Simulation summary

PET-OMAD-S (machine-learned potential) gives orthorhombic CaAuLi (Imm2, orthorhombic) (lattice parameters set to CaAuAg values) (remark: without LO-TO splitting) a highest optical phonon frequency at Γ of 353 1/cm.

r2SCAN gives La4Pt4SbP3 (Imm2) (on the lattice of La4Pt4SbAs3) (remark: without LO-TO splitting) a highest optical phonon frequency at Γ of 313 1/cm.

optB86b-vdW gives zinc-blende ZnO (remark: without LO-TO splitting) a highest optical phonon frequency at Γ of 379 1/cm. Experiment gives ZnO (P63mc) a highest zone-centre phonon of 552 cm⁻¹ (the silent B1 mode, at 10 K, by inelastic neutron scattering, on a single crystal).

PET-OMat-S (machine-learned potential) predicts that trigonal ordered In0.5Ga0.5As0.75Sb0.25 (P3m1, trigonal) ((0001)-plane biaxial strain: -1%) (remark: without LO-TO splitting) has a highest optical phonon frequency at Γ of 235 1/cm.

MACE-MPA-0 (machine-learned potential) gives B2 CoHf (Pm-3m) (remark: not the ground state; without LO-TO splitting) a highest optical phonon frequency at Γ of 132 1/cm.

PBEsol gives orthorhombic Ta2SiC (Imm2, orthorhombic) (lattice parameters set to W2SiC values) (remark: without LO-TO splitting) a highest optical phonon frequency at Γ of 543 1/cm.

PBEsol gives trigonal GaBP2 (P3m1, trigonal) ((0001)-plane biaxial strain: +3%) (remark: without LO-TO splitting) a highest optical phonon frequency at Γ of 723 1/cm.

r2SCAN predicts that In3GaPSb3 (Pm) (remark: without LO-TO splitting) has a highest optical phonon frequency at Γ of 284 1/cm.

PBEsol gives tetragonal Sc2BiO2 (I4/mmm, tetragonal) (remark: without LO-TO splitting) a highest optical phonon frequency at Γ of 586 1/cm.

CAM-B3LYP+SOC gives tetragonal HfThI8 (I-4m2, tetragonal) (remark: without LO-TO splitting) a highest optical phonon frequency at Γ of 158 1/cm.

HSE06 gives Co2HfGa (P4/mmm) (+1.5% biaxial strain in the (001) plane) (remark: without LO-TO splitting) a highest optical phonon frequency at Γ of 232 1/cm.

SevenNet-l3i5 (machine-learned potential) predicts that tetragonal Mg4Co (I4/m, tetragonal) (remark: without LO-TO splitting) has a highest optical phonon frequency at Γ of 254 1/cm.